DFT results

| Crystal | Symmetry | Functional | Estimated energy of Ce³⁺'s 5d-4f emission [eV] |
|---|---|---|---|
| CaMgS2 | P3m1 | an estimate of Ce³⁺'s light (r2SCAN+U ΔSCF and a learned potential's force constants, scaled to measurement) | 2.62 |
| La2B4O9 | P-1, triclinic | an estimate of Ce³⁺'s light (r2SCAN+U ΔSCF and a learned potential's force constants, scaled to measurement) | 3.47 |
| MgBaPF | P4/nmm, tetragonal | an estimate of Ce³⁺'s light (r2SCAN+U ΔSCF and a learned potential's force constants, scaled to measurement) | 2.81 |
| orthorhombic AlYO3 | - | an estimate of Ce³⁺'s light (PBEsol ΔSCF and a learned potential's force constants, scaled to measurement) | 3.94 |
| La2SiO4Se | Pbcm, orthorhombic | an estimate of Ce³⁺'s light (PBEsol ΔSCF and a learned potential's force constants, scaled to measurement) | 3.46 |
| BaHf(PO4)2 | C2/m | an estimate of Ce³⁺'s light (r2SCAN+U ΔSCF and a learned potential's force constants, scaled to measurement) | 4.11 |
| HfSrO3 | R-3, rhombohedral | an estimate of Ce³⁺'s light (PBEsol ΔSCF and a learned potential's force constants, scaled to measurement) | 3.36 |
| La2MgO2Se2 | Ibam | an estimate of Ce³⁺'s light (r2SCAN+U ΔSCF and a learned potential's force constants, scaled to measurement) | 2.45 |